formula; symmetry; case; theory; remark; result; expt.
IrPtCo2Si4; Pm, monoclinic; 2/2 superlattice; DFT-PBE; -; density of states within about 0.4 eV of the Fermi level 0.351 states/eV per atom; -
Ba2Ag2BiAs; P-6m2, hexagonal; 1/1 superlattice; DFT-PBEsol; -; "transverse speed of sound in a polycrystal 1.914 km/s; elastic Debye temperature 205.0 K"; -
TiGeSi; F222, orthorhombic; -; PET-OMat-S (machine-learned potential); -; volume 15.2 Å³/atom; -
Cu3Te2; P4mm, tetragonal; -; DFT-PBE; -; formation energy -0.01 eV/atom; -
Ge2Sb2S5; -; two-dimensional crystal, double layer, interlayer rotation 180°, S over a subsurface S site; rev-vdW-DF2; -; binding energy of the two layers 0.304 J/m²; -
CdInAlS4; -; sheet, two layers, turned 180°, S over S; PBE+D3(BJ); doubtful; electron affinity 4.16 eV; -
diamond cubic Si; Fd-3m, cubic; -; Tersoff (force field); -; "shear modulus (Hill average) 51.68 GPa; Young's modulus (Hill average) 131.8 GPa; elastic constant C11 142.5 GPa; elastic constant C12 75.38 GPa; elastic constant C44 69.02 GPa"; shear modulus 64.1 GPa, Young's modulus 160 GPa (298 K), C11 166 GPa (single crystal, 300 K), C12 63.9 GPa (cubic, single crystal, 298 K), C44 79.5 GPa (diamond cubic, single crystal, 300 K, picosecond acoustics phonon imaging)
TiMoSiGe; P3m1, trigonal; 1/1 superlattice; DFT (LDA); doubtful: it includes the strain energy of another functional's geometry; formation energy -0.35 eV/atom; -
Sn2ZrRuO6; R3m, rhombohedral; -; DFT-PBEsol; doubtful: it includes the strain energy of another functional's geometry; formation energy -1.73 eV/atom; -
SnSSe; I2_12_12_1, orthorhombic; -; DFT (LDA); doubtful; hole mass (harmonic mean over directions) 1.834 m_e; -
YMnCo; Imma; -; RPBE; doubtful: it includes the strain energy of another functional's geometry; formation energy -0.04 eV/atom; -
MoSeTe; -; two-dimensional crystal, two monolayers in the same orientation, selenium above tellurium; PBE+D3(BJ); doubtful; ionization energy 4.18 eV; -
ordered PbS0.5Se0.25Te0.25; Pm, monoclinic; -; DFT-PBEsol; -; "density 7.936 g/cm³; mean distance to the nearest neighbour 2.873 Å; lattice constant a 4.308 Å; lattice constant b 4.297 Å; lattice constant c 12.43 Å; β of the conventional cell 90.05 °"; -
ZrSnGeSiO8; Pm, monoclinic; 2/2 superlattice; SevenNet-0 (machine-learned potential); -; volume 10.8 Å³/atom; -
Mg6O4SeS; P-3m1; 2 + 2 superlattice; SevenNet-l3i5 (machine-learned potential); -; volume 12.9 Å³/atom; -
TaS2; -; two-dimensional crystal, 180°-twisted bilayer, S-on-S stacking; DFT-PBE; -; density of states within about 0.2 eV of the Fermi level 0.744 states/eV per atom; -